| Crystal | Symmetry | System | Theory | Remark | Result | lab value |
|---|---|---|---|---|---|---|
| RbGaBr6 | P1 | - | DFT (PBEsol) | - | Debye temperature (elastic) 82.82 K | - |
| tetragonal lithium mercury gallium selenide LiHg<sub>2</sub>GaSe<sub>4</sub> | I-4 | - | WC | - | theoretical VBM–CBM gap 0.7 eV | - |
| NiGaSe2 | P-4m2 | - | PET-OMat-S (machine-learned potential) | - | volume 22 A^3/atom | - |
| C6H10N2O4 | Ibam | at 3 GPa | HSE06+D3(BJ) | - | volume 7 A^3/atom | C6H10N2O4 (Ibam) at ambient pressure: volume 8.17 Å³/atom (293 K, diffraction) |
| orthorhombic MnCoBi<sub>3</sub> intermetallic | Cmmm | - | MACE-MPA-0 (machine-learned potential) | - | K<sub>0</sub> 44 GPa | - |
| tetragonal In<sub>5</sub>SbAs<sub>4</sub> | I4/mmm | at 2 GPa | DFT (PBEsol) | - | volume 23 A^3/atom | - |
| VNbWRu3 | P4mm | - | TPSS | - | DOS near E<sub>F</sub> (about ±0.2 eV) 0.944 states/eV per atom | - |
| HgInLaS3 | Cmcm | uniaxially strained by +1% along [100], zero transverse strain | DFT (r2SCAN) | - | CBM effective mass 0.56 m0 | - |
| orthorhombic indium gallium scandium phosphide In<sub>4</sub>GaScP<sub>6</sub> | Pmm2 | - | v2-sregTM | - | harmonic average of the effective mass of holes over crystal directions 0.342 m0 | - |
| monoclinic indium manganese zirconium sulfide In<sub>2</sub>MnZr<sub>2</sub>S<sub>6</sub> | C2/m | - | hybrid DFT (HSE06) | - | theoretical VBM–CBM gap 0.5 eV | - |
| trigonal SrPbH<sub>2</sub>O<sub>2</sub>ClBr | P3m1 | +1.6% uniaxial strain along [11-20], other dimensions held | B1WC | - | theoretical minimum direct band gap 4.723 eV | - |
| rhombohedral lanthanum selenide La<sub>3</sub>Se<sub>4</sub> | R-3m | - | hybrid DFT (HSE06) | - | theoretical VBM–CBM gap 0.0 eV | La3Se4 (I-43d): band gap 0 eV (a metal, no gap) |
| trigonal LaYSn<sub>2</sub>Sb<sub>2</sub>O<sub>12</sub> | P31m | +0.75% biaxial strain in the (0001) plane | hybrid DFT (HSE06) | - | theoretical VBM–CBM gap 3.5 eV | - |
| CdHgSeTe | Pmm2 | - | vdW-DF2 | - | ΔE<sub>f</sub> -0.4 eV/atom | - |
| orthorhombic nickel palladium silicide Ni<sub>2</sub>Pd<sub>2</sub>Si | Cmmm | - | PBEsol+DMFT | - | largest lasting magnetic moment of any d shell in the paramagnetic regime 0.132 Bohr magnetons; largest instantaneous d-shell magnetic moment 0.988 Bohr magnetons; quasiparticle mass enhancement 1.472 | - |
| rhombohedral tin mercury zinc telluride SnHg<sub>2</sub>ZnTe<sub>4</sub> | R3m | - | DFT-LDA | - | CBM effective mass 0.11 m0 | - |
| triclinic ZnSnGePAs | P1 | - | DFT-LDA | doubtful: the gap is so narrow that the bands may be crossed or inverted | theoretical VBM–CBM gap 0.0 eV | - |
| BaSr5ZrO8 | Immm | - | DFT (PBEsol) | doubtful | harmonic average of the effective mass of holes over crystal directions 1.003 m0 | - |
| CO<sub>2</sub>-I | - | - | evGW0@PBEsol | - | theoretical minimum direct band gap 11.21 eV | - |
| monoclinic zirconium tin telluride ZrSn<sub>3</sub>Te<sub>8</sub> | Cm | - | r2SCAN-L | doubtful: it includes the strain energy of another functional's geometry | ΔE<sub>f</sub> -0.3 eV/atom | - |
| monoclinic C<sub>14</sub>H<sub>8</sub>S<sub>2</sub> | P2<sub>1</sub>/c | - | r2SCAN+D4 | - | harmonic average of the effective mass of holes over crystal directions 2.827 m0 | - |
| orthorhombic TiPt<sub>3</sub>Ag<sub>2</sub> intermetallic | Cmmm | - | DFT-LDA | - | ΔE<sub>f</sub> -0.4 eV/atom | - |
| ilmenite-type MgGeO<sub>3</sub> | R-3 | - | r2SCAN+rVV10 | - | CBM effective mass 0.35 m0 | - |
| rhombohedral scandium nickel indium oxide Sc<sub>2</sub>NiInO<sub>6</sub> | R3 | - | DFT (PBEsol) | - | ΔE<sub>f</sub> -2.3 eV/atom | - |